First-principles data

formula & symmetry & system & functional & remark & result & experiment \\
\hline
(110)-oriented O4 Si1 Sn1 surface & C2221 & t_film = 5.1 Å & r2SCAN & - & avg. NN distance rNN 1.696 Å; distance between the top and bottom atomic planes of the slab 2.924 Å; minimum nearest-neighbour distance 1.605 Å & - \\
(0001)-oriented Mo3 W1 surface & R-3m & t_film = 5.5 Å & PBE & - & avg. NN distance rNN 2.535 Å; distance between the top and bottom atomic planes of the slab 3.974 Å; minimum nearest-neighbour distance 2.513 Å & - \\
Os1 P1 Ti1 & P31m & neutral vacant P site (next to 3 Os and 6 Ti), 27-atom supercell, elemental reference states & PET-MAD-S 1.6 (machine-learned potential) & - & formation energy 3.79 eV & - \\
BiSbTeSe2 & - & sheet & HSE06 & doubtful & EA 4.69 eV & - \\
H2 Li1 Na1 & P4/mmm & - & B3LYP & - & calculated E_gap 5.49 eV & - \\
spinel ZnIn2O4 & - & - & PBE+D3(BJ) & - & calculated E_gap 1.16 eV & - \\
Fe3C & - & (100) film, about 8 Å thick, with Os for the outermost Fe & PBE & - & workfunction 5.18 eV & - \\
Ca1 Mg2 O6 W1 & P21/c & - & MACE-MPA-0 (machine-learned potential) & - & VRH shear modulus G 65.30 GPa; Young's modulus (Voigt–Reuss–Hill average) 165.7 GPa; highest Γ-point phonon frequency of the simulation cell 797.6 cm⁻¹; mixing enthalpy with respect to P21/c Ca3WO6 and P21/c Mg3WO6 41.24 meV atom⁻¹; Poisson's ratio (Voigt–Reuss–Hill average) 0.269; polycrystalline P-wave velocity 6.366 km/s & - \\
Cd2 O6 Sn1 Ti1 & R3 & neutral vacant Ti site, periodic cell with 40 atoms & HSE06 & - & calculated largest Eg near the Fermi energy 1.547 eV; calculated energy separation between the highest filled and lowest empty states 0.395 eV; total spin magnetic moment of the cell 4 μ_B; highest spin magnetic moment among all atomic sites 0.675 μ_B & - \\
(11-20)-oriented Al1 As3 Ga2 surface & P3m1 & t_film = 4.0 Å & r2SCAN & - & E_surf 0.61 J/m2 & - \\
(101)-oriented Bi2 O2 Se1 surface & I4/mmm & t_film = 11.1 Å & PBEsol & - & EA 3.30 eV & - \\
FePdNi2 & I4/mmm & (100) surface, 5.4 Å film & EAM (force field) & - & E_surf 1.70 J/m2 & - \\
(110)-oriented Ge2 Hf1 Si2 Ti1 surface & F222 & t_film = 8.6 Å & PET-OMat-S (machine-learned potential) & - & E_surf 1.73 J/m2 & - \\
(11-20)-oriented Pb3 S2 Se1 surface & P-3m1 & t_film = 6.3 Å & PBEsol & - & E_surf 0.62 J/m2 & - \\
Mg1 O3 Ti1 & C2/m & - & PBE & - & bulk modulus B 114 GPa & Mg1 O3 Ti1 (R-3): bulk modulus 161 GPa (single crystal, high-pressure single-crystal X-ray diffraction) \\
Pd1 Te2 & Pa-3 & neutral vacant Te site, periodic cell with 24 atoms & HSE06 & doubtful & calculated energy separation between the highest filled and lowest empty states 0.000 eV & - \\
C4 Ge1 Si5 & Cm & neutral vacant Si site (next to 3 C), 30-atom supercell, elemental reference states & PET-OMat-S (machine-learned potential) & - & formation energy 0.81 eV & - \\
C14 ZrAl2 & - & - & r2SCAN & - & electronic density of states near the Fermi level (within about 0.4 eV) 0.341 states/eV per atom & - \\
(110)-oriented C2 Hf1 Ta1 surface & P4/mmm & t_film = 6.8 Å & LDA & - & electronic density of states near the Fermi level (within about 0.2 eV) 0.275 states/eV per atom & - \\
TaTiSi4 & F222 & (110) surface, 4.1 Å film & PET-OMat-S (machine-learned potential) & - & E_surf 1.75 J/m2 & - \\
HgZn3S4 & P3m1 & (11-20) surface, 9.6 Å film & PBE+D3(BJ) & - & EA 4.07 eV & - \\
CoPd & C2/m & (100) surface, 8.7 Å film & PBE & - & E_surf 1.54 J/m2 & - \\
S2 W1 & - & two-dimensional structure & HSE06 & - & EA 3.80 eV & - \\
rutile-type CrO2 & - & substitutional Sc on the Cr site, 1 of 8 replaced & r2SCAN & - & electronic density of states near the Fermi level (within about 0.4 eV) 0.307 states/eV per atom; near-EF spin polarization 99.96 %; total spin magnetic moment of the cell 13 μ_B; highest spin magnetic moment among all atomic sites 2.278 μ_B & - \\
M'-type YTaO4 & - & - & PBE & - & cell parameter a 5.144 Å; b 5.535 Å; c-axis lattice parameter 5.326 Å & a = 5.108 Å (powder XRD, on the paper's own axes) \\
NiAl7 & C2/m & neutral N interstitial, 32-atom cell & PBEsol & - & largest displacement magnitude among host-lattice atoms 0.089 Å & - \\
Mn3 Sn1 & P63/mmc & - & PBE & - & net magnetic moment μ 1.30 μB per atom & - \\
pyrochroite H2MnO2 & P-3m1 & - & LDA+U & not the ground state & highest spin magnetic moment among all atomic sites 4.644 μ_B & ordered moment 4.95 μB (for Mn, at a low temperature) \\
Al3 As8 Ga2 In3 & Pm & - & PET-OMAD-S (machine-learned potential) & - & bulk modulus B 61 GPa & - \\
Mo4 S1 Se3 Te4 & - & two-dimensional structure & HSE06 & doubtful & ionization energy 6.06 eV & - \\
(10-10)-oriented Hf2InC MAX phase surface & - & t_film = 8.6 Å & PBE & - & electronic density of states near the Fermi level (within about 0.2 eV) 0.564 states/eV per atom & - \\
antiperovskite Sr3PbO & Pm-3m & neutral vacant Pb site, periodic cell with 40 atoms & PBEsol & doubtful: the moment doesn't fit the electron count, so bands are partly filled on this k-mesh & total spin magnetic moment of the cell 1.498 μ_B; highest spin magnetic moment among all atomic sites 0.016 μ_B & - \\